{"formula": "A15 Nb3Al", "sg": "Pm-3n", "xc": "MACE-MPA-0 (machine-learned potential)", "heat of formation [eV atom⁻¹]": -0.21, "measured": "formation enthalpy -77 kJ/mol (powder, 298 K, Knudsen effusion vapour pressure)"}
{"formula": "tantalum tin selenide Ta2SnSe6", "sg": "C2/m", "xc": "MACE-MPA-0 (machine-learned potential)", "remark": "doubtful: it includes the strain energy of another functional's geometry", "heat of formation [eV atom⁻¹]": -0.58}
{"formula": "thortveitite-type In2Si2O7", "xc": "r²SCAN", "remark": "doubtful: it includes the strain energy of another functional's geometry", "heat of formation [eV atom⁻¹]": -2.54}
{"formula": "Ge2MnTe4", "sg": "R3m", "case": "nanosheet, thickness 1 layer", "xc": "rev-vdW-DF2", "heat of formation [eV atom⁻¹]": -0.06}
{"formula": "PbScAlSnO6", "sg": "R3", "xc": "GGA-PBEsol", "heat of formation [eV atom⁻¹]": -2.33}
{"formula": "Ga2TeSSe", "sg": "Cc", "xc": "GGA-PBEsol", "heat of formation [eV atom⁻¹]": -0.48}
{"formula": "intermetallic Ba5Al9", "sg": "R-3m", "xc": "PBE+D3", "remark": "doubtful: it includes the strain energy of another functional's geometry", "heat of formation [eV atom⁻¹]": -0.26}
{"formula": "RbPb2AsBr2", "sg": "P-6m2", "xc": "r2SCAN+rVV10", "heat of formation [eV atom⁻¹]": -1.04}